DFT (PBE) run on Zn4CsAs3 (space group P4/mmm) finished: volume per atom = 24.1 Å^3/atom [measured: volume 23.08 Å³/atom (200 K, diffraction)]